With MS2, we obtain for rock salt rubidium iodide (at 1.5 GPa) a volume per atom of 45.9 Å³/atom. Experiment gives RbI (Fm-3m) at ambient pressure a volume of 49.47 Å³/atom (diffraction).
Calculations on orthorhombic ordered Si0.5Ge0.5 (Ama2, orthorhombic) (-1% uniaxial strain along [010]) with MACE-MPA-0 (machine-learned potential) yield a volume per atom of 21.6 Å³/atom.
Calculations on tetragonal Cd2PtZn (P4/mmm, tetragonal) (-3.6% biaxial strain in the (001) plane) with MACE-MPA-0 (machine-learned potential) yield a volume per atom of 17.7 Å³/atom.
With PBE, we obtain for V2CSi (Pmmn) (at 3 GPa) a volume per atom of 11.7 Å³/atom.